DFT results

Within r2SCAN with independent particles and HSE06's gap, where absorption reaches 1 per μm, Ag5Hg2Cl9 (C2/m) (gap: HSE06, wavelength: 589, thickness: 500) (remark: by direct transitions alone, 1.08 eV above the indirect gap) is found to have a photon energy at which absorption reaches 1 per μm of 2.72 eV. YCo4P3 (P4/mmm) was studied in r²SCAN, where its formation energy equals -0.77 eV/atom. CuMg2Ni3O6 (Cm) was studied in r²SCAN, where its formation energy equals -1.67 eV/atom. Within r²SCAN, CsCl-type YTl (Pm-3m) (non-spin-polarized) is found to have a density of 9.01 g/cm³, a cohesive energy of 3.56 eV/atom and a states at Fermi level of 0.69 per eV per atom. SrCaNCl (R-3m) was studied in r2SCAN+rVV10, where its volume equals 20.6 Å³/atom. Experiment gives As2Te3 (monoclinic, C2/m) a formation enthalpy of -37.7 kJ/mol, or -0.0781 eV/atom (298.15 K). Within r2SCAN+rVV10, As2Te3 (Pnma) is found to have a formation energy of 0.04 eV/atom. Rh4CuAl3 (Pmmm) was studied in r²SCAN, where its formation energy equals -0.90 eV/atom. NaZr2VSe4 (R-3m) was studied in r2SCAN+rVV10, where its net magnetic moment equals 0.00 μB/atom. Within HSE06, Pb2(BO3)I (P321) is found to have a theoretical least direct gap of 4.05 eV. Within a Pourbaix diagram (r2SCAN, with tabulated energies of ions and oxides), PbMo6Se6S2 (R-3) is found to have a share of its atoms other than O and H that dissolve or leave as gas at pH 0 and 0 V of 20 %, a volume of the solids with oxygen that it turns into at pH 0 and 0 V, over its own of 0.0 and a driving force to decompose in water at pH 0 and 0 V of 0.24 eV per atom. Measurements on FeP4 (monoclinic, P21/c) find a density of 4.133 g/cm³. beta-iron tetraphosphide (C2/c) was studied in PBE, where its density equals 4.08 g/cm³, its energy above competing phases equals -46 meV/atom and its cohesive energy equals 4.17 eV/atom. BaNb2(CN)8 (P422) was studied in PBEsol, where its formation energy equals 0.26 eV/atom. TaNb2Au2 (I4/mmm) (non-spin-polarized) was studied in r²SCAN, where its density equals 14.31 g/cm³, its cohesive energy equals 5.71 eV/atom and its states at Fermi level equals 0.68 per eV per atom. BaUN3 (Pm-3m) was studied in PBE, where its volume equals 16.4 Å³/atom. As measured, AlSb (F-43m) has an electronic permittivity of 10.2 (cubic). zinc blende aluminium antimonide (gap: HSE06, wavelength: 589, thickness: 500) was studied in r2SCAN+rVV10 with independent particles and HSE06's gap, where its spread of the onset of absorption between polarisations equals 0.00 eV, its absorption coefficient at 589 nm equals 0.00 per μm, its limiting solar efficiency of a film 500 nm thick equals 10.1 % and its electronic permittivity by independent particles equals 10.00. Within r²SCAN, NbReTe (F-43m) is found to have a density of 11.14 g/cm³, an energy above competing phases of 413 meV/atom and a cohesive energy of 5.41 eV/atom. Ba2AuBi (Fm-3m) was studied in r²SCAN, where its formation energy equals -1.04 eV/atom. Within PBE, LuY(BO3)2 (R-3) is found to have a volume of 11.8 Å³/atom. Ca4PbO5 (R-3m) was studied in r²SCAN, where its theoretical least direct gap equals 2.58 eV. Within r²SCAN, NaCuFe2S4 (I-42m) is found to have a net magnetic moment of 0.00 μB/atom. Within r²SCAN, Li2In (Cmcm) is found to have a density of 3.84 g/cm³, an energy above competing phases of -11 meV/atom, a cohesive energy of 2.21 eV/atom and a states at Fermi level of 0.24 per eV per atom. Lu(OH)Cl2 (P21/m) (start: r²SCAN) was studied in GW (G0W0 from r2SCAN), where its theoretical band gap equals 7.64 eV. Measurements on KAlSiO4 (kalsilite, P63) find a formation enthalpy of -2131.4 kJ/mol, or -3.1557 eV/atom (298.15 K). Within HSE06, kalsilite KAlSiO4 (P31c) is found to have a formation energy of -2.90 eV/atom. Within r2SCAN linear response, SrYFeO4 (Pmma) is found to have a magnon bandwidth by linear response of 132 meV, a Curie-Weiss temperature by linear response of -1148 K and a magnon speed by linear response of 49.8 km/s.